Computed values

With PBE, we obtain for a (010)-oriented surface of cotunnite (plumbous chloride) in Pnma, #62 (6.7 Å film) a calculated bandgap energy of 2.76 eV. In the lab, PbCl2 (Pnma) shows a band gap of 4.86 eV (probably a direct gap, at an unstated temperature, from optical spectra, on microcrystals embedded in NaCl).
With LDA, we obtain for ZrPtSi2 in Pmn2_1, #31 a calculated bandgap energy of 0.00 eV.
Calculations on zinc-blende Si0.5Ge0.5 in F-43m, #216 with HSE06@PBE yield a calculated bandgap energy of 1.14 eV. In the lab, Si0.5Ge0.5 (alloy, amorphous) shows an optical gap of 1.43 eV (film, hydrogenated a-Si,Ge:H, about 50 at.% Ge, magnetron sputtered, Tauc plot).
Calculations on GeSn3O8 in P-4m2 with HSE06@PBE yield a calculated bandgap energy of 3.67 eV.